{"formula": "hexagonal Sc3In", "sg": "P63/mmc", "expt.": "ordered moment = 0.045 μB (for Sc, zero-field magnetization extrapolated to T = 0)", "xc": "vdW-DF-cx", "μ_spin(Sc) [μB]": 0.33}
{"formula": "intermetallic Sc2Al", "sg": "P6_3/mmc", "xc": "rVV10", "μ_spin(Sc) [μB]": 0.00}